crystal; symmetry; case; method; atomic volume [Å^3/atom]; experiment
Cu2 S1 Te1; P4̄m2; (100) in-plane biaxial strain of +0.8%; MACE-MPA-0 (machine-learned potential); 21.5; -
Ca1 O2 S1 Sn1; P4mm; -; MACE-MPA-0 (machine-learned potential); 17.4; -
LuScTe2BrCl; Pmm2; -1.5% biaxial strain in the (001) plane; PET-OMAD-S+D3(BJ) (machine-learned potential); 27.6; -
As2 B2 In2 P1 Sb1; Pm; -; mBEEF; 20.6; -
LaScAl₂ intermetallic; P4/mmm; -; PET-OMat-S (machine-learned potential); 23.2; -
Zr6NiIn2; P-62m; -; PET-OMat-S (machine-learned potential); 21.6; -
Pt₃RhCu₂Al₆ intermetallic; I4mm; (001) in-plane biaxial strain of -2%; PET-OMat-S (machine-learned potential); 14.0; -
C1 Hf1 Nb1 Sn1; P6̄m2; -; r2SCAN+SOC; 16.5; -
cadmium zinc sulfide (CdZn₂S₃); Cc; at a pressure of 2 GPa; hybrid DFT (HSE06); 21.1; -
Ba2MgS2Cl2; I4/mmm; -; rev-vdW-DF2; 28.3; -
Ca2Mn2Rh2As3P; C2; -; r2SCAN+rVV10; 16.7; -
SiO2; P21/c; -; hybrid DFT (HSE06); 15.2; SiO2 (P3121): volume = 12.56 Å³/atom (diffraction)
hafnium titanium oxide (Hf₃TiO₈); I4̄2m; -; hybrid DFT (HSE06); 10.9; -
magnesium zinc oxide (Mg₅ZnO₆); P4̄m2; -; DFT (PBEsol); 14.5; -
Cu₈Ga intermetallic; I4/mmm; -; DFT-LDA; 11.2; -
tellurium; P3₁21; at a pressure of 1.5 GPa; DFT (r2SCAN); 33.4; Te (P3221) at ambient pressure: volume = 33.77 Å³/atom (diffraction)
4H-metallic silver; P6₃/mmc; -1.2% uniaxial strain parallel to [112̄0]; r2SCAN+D3(BJ); 16.8; unstrained Ag (P63/mmc): volume = 18.04 Å³/atom (diffraction)
As1 In4 N2 P1; Pmm2; -; hybrid DFT (HSE06); 20.6; -
scandium orthoniobate; C2/m; -; DFT (r2SCAN); 13.8; -
cadmium zinc oxide (CdZn₄O₅); I4̄m2; -; DFT (PBEsol); 12.5; -
strontium platinum phosphide (SrPt₃P); I4mm; -; BEEF-vdW; 19.1; -
Bi1 O3 Sb1; Pna2₁; -; DFT (r2SCAN); 17.7; -
As2 In5 N2 Sb1; R3m; -; PET-OMAD-S (machine-learned potential); 23.6; -
Ag3 S1 Se3 Ta1; R3m; -; MACE-MPA-0+D3(BJ) (machine-learned potential); 28.7; -